First-principles data

FeSbO<sub>4</sub> [Cmmm] by r2SCAN+U, at 300 K with vibrations => volume at 300 K with vibrations by r2SCAN+U 11.22 Å³ per atom
LaTiRuO6 [P6322] by r2SCAN+U, at 300 K with vibrations => volume at 300 K with vibrations by r2SCAN+U 13.37 Å³ per atom
Mn<sub>4</sub>CaO<sub>5</sub> [P-1] by r2SCAN+U, at 300 K with vibrations => volume at 300 K with vibrations by r2SCAN+U 11.66 Å³ per atom
CuLiO<sub>2</sub> [I4<sub>1</sub>/amd] by r2SCAN+U+rVV10, at 300 K with vibrations => volume at 300 K with vibrations by r2SCAN+U 8.43 Å³ per atom
TiPt<sub>2</sub>O<sub>6</sub> [Pnnm] by r2SCAN+U, at 300 K with vibrations => volume at 300 K with vibrations by r2SCAN+U 10.78 Å³ per atom
TaTiO<sub>4</sub> [P2<sub>1</sub>/c] by r2SCAN+U, at 300 K with vibrations => volume at 300 K with vibrations by r2SCAN+U 11.51 Å³ per atom
orthorhombic WO2 [Pnma] by r2SCAN+U, at 300 K with vibrations => volume at 300 K with vibrations by r2SCAN+U 10.99 Å³ per atom; vs experiment: WO2 (P21/c): volume = 11.09 Å³/atom (diffraction)